According to HSE06, Nb8Ti in I4/mmm has a V/N of 17.7 Å^3/atom.
At the EAM (force field) level, Ta4Mo3 in C2/m (+1% biaxial strain in the (001) plane) shows a V/N of 17.1 Å^3/atom.
At the PET-MAD-S 1.6 (machine-learned potential) level, CdAlInS2Te2 in C2 shows a V/N of 29.6 Å^3/atom.
At the optPBE-vdW level, Pd2AgSn in P4/mmm (remark: doubtful: it relaxed to a cell whose proportions differ from the given one's by over 8%) shows a V/N of 17.6 Å^3/atom.
Experimentally, C26H16 (P-1) at ambient pressure has a volume of 9.28 Å³/atom (123 K, diffraction). At the LDA level, C26H16 in P-1 (at 1 GPa) shows a V/N of 7.8 Å^3/atom.
According to PBEsol, Mn6C in P-31m has a V/N of 9.8 Å^3/atom.
At the HSE06 level, TiNbRh6In4 in Cmmm shows a V/N of 16.2 Å^3/atom.
At the MACE-MPA-0 (machine-learned potential) level, Mg3Sc2O6 in R3m shows a V/N of 12.5 Å^3/atom.